Computed values

Crystal, Space group, Case, Functional, Remark, Result, observed
Mo3ReS7Te, P3m1, "neutral S monovacancy (VS) (site 5 of 7), 36-atom cell, from the pure elements", rVV10, -, E_f 3.00 eV, -
BAlAsSb, R3m, -, HSE03, -, calculated minimum direct energy gap 1.632 eV, -
ordered HfS1.5Se0.5, P3m1, "Cl-on-S substitution (ClS) (site 3 of 3), 1 in 12", vdW-DF-cx, doubtful, net spin magnetic moment per cell 0.368 Bohr magnetons; max. atomic spin moment ms 0.073 Bohr magnetons, -
Co3Cu, P-6m2, -, PBEsol, -, average DOS within approximately ±0.4 eV of the Fermi level 0.957 states/eV per atom; DOS spin polarization near EF -53.88 %; max. atomic spin moment ms 1.605 Bohr magnetons, -
NiAl2, Immm, "(0 0 1) slab, 12.0 Å film", r2SCAN, -, vacuum work function 4.14 eV, -
CaMgO4, P21/c, -, HSE06@PBE, -, calculated minimum direct energy gap 5.872 eV, -
CdMg2O3, I-4m2, "neutral Cd self-interstitial (Cd_{i}), 30-atom cell, from the pure elements", PBE, -, E_f 3.87 eV, -
ordered In0.25Ga0.75Se, P3m1, "neutral Se self-interstitial (Se_{i}), 32-atom cell", PBE+D3(BJ), -, maximum host-atom displacement Δr_max 1.212 Å, -
MoTe2, P21/m, "nanosheet, 1 layer", PBE+D3(BJ), -, heat of formation -0.12 eV per atom, -
rhombohedral Sb, -, "(11-20) slab, 4.4 Å film", PBEsol, -, average DOS within approximately ±0.2 eV of the Fermi level 0.306 states/eV per atom, -
α-cristobalite GeO2, -, -, r2SCAN, -, bulk modulus B0 21 GPa, "GeO2 (P42/mnm): bulk modulus 247 GPa (powder, diamond-anvil X-ray diffraction)"
FeB4, Pnnm, -, r2SCAN, -, average DOS within approximately ±0.4 eV of the Fermi level 0.337 states/eV per atom, -
Si2CO2, I-4m2, "nanosheet, 1 layer", revPBE+D3(BJ), -, IP 7.06 eV, -
AgLiS, Cmcm, "(100) surface, 4.5 Å film", PBE0@PBE, -, calculated minimum direct energy gap 4.270 eV, -
ε-FeSi-type NiSi, -, -, optB86b-vdW, -, calculated bandgap energy 0.00 eV, "NiSi (Pnma): band gap 0 eV (metallic, no gap)"
CsSrBr3, Pnma, "(1 0 0) slab, 4.2 Å film", PBEsol, -, average distance from each atom to its closest neighbor 3.025 Å; film thickness (nucleus to nucleus) 2.658 Å; shortest interatomic distance 2.871 Å, -
2H-SnS2, -, "neutral S-on-Sn antisite (SSn), under +1% of biaxial strain in the (0001) plane, 27-atom cell", PBE+D3(BJ), -, mean outward relaxation of the nearest neighbours around the defect -0.104 Å; maximum host-atom displacement Δr_max 0.121 Å, -
ordered In0.8Al0.2P0.6As0.4, P1, -, HSE06@PBE, -, calculated bandgap energy 1.05 eV, -
ordered AlP0.5As0.5, R3m, "(11-20) slab, 5.9 Å film", r²SCAN+D4, doubtful: it includes the strain energy of another functional's geometry, γ_surf 1.11 J m⁻², -
TiTaSi4, F222, "Ge substituting for Si (14-fold site), 1 in 24", r²SCAN+rVV10, -, average DOS within approximately ±0.4 eV of the Fermi level 0.261 states/eV per atom, -
α-WSi2, -, "(0 0 1) slab, 3.9 Å film", PBEsol, -, average distance from each atom to its closest neighbor 2.520 Å; film thickness (nucleus to nucleus) 2.488 Å; shortest interatomic distance 2.488 Å, -
ordered MoSi0.5Ge0.5, P21, "(1 0 0) slab, 14.8 Å film", r2SCAN, -, vacuum work function 4.35 eV, -
SrCu2S2, I4/mmm, "neutral H interstitial (H_{i}), 45-atom cell", PBEsol, -, calculated electronic gap between occupied and empty levels 0.000 eV, -
LaYTa2O8, C2, "neutral Ta monovacancy (VTa) (site 2 of 2), 24-atom cell", r2SCAN, -, net spin magnetic moment per cell 1 Bohr magnetons; max. atomic spin moment ms 0.380 Bohr magnetons, -
ordered Hf0.25Ti0.75N, P4/mmm, -, PBEsol, -, a-axis length 3.046 Å; cell length c 8.557 Å, -
AgFeO2, R-3m, -, PBEsol, -, a-axis length 2.812 Å; cell length c 18.94 Å, "a = 3.039, c = 18.584 Å (3R delafossite, 300 K, hexagonal setting, powder XRD)"
ordered AlSe0.75S0.25, P3m1, "neutral Al monovacancy (VAl) (site 3 of 4), 32-atom cell", HSE06, doubtful, net spin magnetic moment per cell 0.500 Bohr magnetons; max. atomic spin moment ms 0.025 Bohr magnetons, -
ordered K0.5Na0.5H, P4/mmm, "(1 1 0) slab, 15.4 Å film", LDA, -, film thickness (nucleus to nucleus) 13.26 Å; shortest interatomic distance 2.311 Å, -
CoCu, R-3m, -, PBEsol, -, magnetic moment per atom 0.80 μ_B/atom, -
LiC, Immm, "(1 0 0) slab, 5.4 Å film", PET-OMAD-S (machine-learned potential), -, γ_surf 0.56 J m⁻², -
ScTaO4, I-4m2, -, PBEsol, doubtful, electron effective mass m* 0.47 m₀, -
AlN, Fm-3m, "(0 0 1) slab, 4.0 Å film", rVV10, -, calculated minimum direct energy gap 2.702 eV, "AlN (F-43m): smallest direct gap 5.93 eV (film, spectroscopic ellipsometry)"